Calculated properties

Experiment gives Ti (P63/mmc) a C33 of 181 GPa (hcp), a C44 of 46.5 GPa (experimental value quoted from Landolt-Börnstein) and a C66 of 35 GPa (hcp). With r2SCAN+rVV10, we obtain for alpha-titanium (P6<sub>3</sub>/mmc) an elastic constant C33 of 201 GPa, an elastic constant C44 of 52.6 GPa and an elastic constant C66 of 51.8 GPa.

Calculations on Ta<sub>4</sub>AlC<sub>3</sub> MAX phase with optB86b-vdW yield an elastic constant C33 of 423 GPa, an elastic constant C44 of 145 GPa and an elastic constant C66 of 164 GPa.

Calculations on chalcopyrite zinc tin diarsenide with DFT (LDA) yield an elastic constant C33 of 97.7 GPa, an elastic constant C44 of 45.8 GPa and an elastic constant C66 of 46.0 GPa.

With BEEF-vdW, we obtain for lanthanum calcium oxoborate (Ca<sub>4</sub>LaO(BO<sub>3</sub>)<sub>3</sub>) (Cm) an elastic constant C33 of 143 GPa, an elastic constant C44 of 31.5 GPa and an elastic constant C66 of 39.7 GPa.

Calculations on half-Heusler titanium cobalt antimonide with vdW-DF3-opt2 yield an elastic constant C33 of 271 GPa, an elastic constant C44 of 69.0 GPa and an elastic constant C66 of 69.0 GPa.

In the lab, EuTiO3 (Pm-3m) shows a C44 of 116.3 GPa (cubic perovskite, single crystal, 288 K, resonant ultrasound spectroscopy). Calculations on EuTiO3 (Pm-3m) with rVV10 yield an elastic constant C33 of 331 GPa, an elastic constant C44 of 92.4 GPa and an elastic constant C66 of 92.4 GPa.

Measurements on ZnTe (F-43m) find a C44 of 31.1 GPa (cubic, single crystal, 298 K). With r2SCANh, we obtain for cubic zinc telluride an elastic constant C33 of 72.3 GPa, an elastic constant C44 of 34.0 GPa and an elastic constant C66 of 34.0 GPa.

Calculations on monazite lanthanum(III) phosphate with vdW-DF-cx yield an elastic constant C33 of 187 GPa, an elastic constant C44 of 46.8 GPa and an elastic constant C66 of 46.1 GPa.

Calculations on ZnSO4·7H2O (P212121) with DFT-PBE yield an elastic constant C33 of 32.8 GPa, an elastic constant C44 of 11.1 GPa and an elastic constant C66 of 17.3 GPa.

With AM05, we obtain for tetraberyllium boride (Be<sub>4</sub>B) (P4/nmm) an elastic constant C33 of 309 GPa, an elastic constant C44 of 176 GPa and an elastic constant C66 of 108 GPa.

Calculations on cubic lutetium sesquioxide with vdW-DF-cx yield an elastic constant C33 of 242 GPa, an elastic constant C44 of 79.3 GPa and an elastic constant C66 of 79.3 GPa.

With MS2, we obtain for stibnite diantimony trisulfide (Pnma) an elastic constant C33 of 42.1 GPa, an elastic constant C44 of 29.9 GPa and an elastic constant C66 of 8.4 GPa.

Calculations on monazite-type lead(II) chromate with B3LYP yield an elastic constant C33 of 44.7 GPa, an elastic constant C44 of 21.7 GPa and an elastic constant C66 of 15.8 GPa.

With revPBE+D3, we obtain for chromium germanium carbide MAX phase an elastic constant C33 of 381 GPa, an elastic constant C44 of 120 GPa and an elastic constant C66 of 89.8 GPa.

With r2SCAN+D3, we obtain for rock-salt YSb (Fm-3m) an elastic constant C33 of 162 GPa, an elastic constant C44 of 28.4 GPa and an elastic constant C66 of 28.4 GPa.

Calculations on BaMn<sub>2</sub>P<sub>2</sub> (I4/mmm) with revPBE+D3 yield an elastic constant C33 of 127 GPa, an elastic constant C44 of 61.4 GPa and an elastic constant C66 of 92.7 GPa.